Within DFT-r2SCAN, Au3BaSi in P4/nmm is found to have a volume per atom of 22.8 Å³/atom.

PdTa2S6 in C2/m (-1.5% biaxial strain in the (001) plane) was studied in rVV10, where its volume per atom equals 19.5 Å³/atom. Measurements on unstrained PdTa2S6 (C2/m) find a volume of 19.25 Å³/atom (diffraction).

PbRaLi2Se4 in I-42m was studied in sX-LDA, where its volume per atom equals 27.0 Å³/atom.

Within MS-B86bl, VTaMoIr in F-43m is found to have a volume per atom of 15.1 Å³/atom.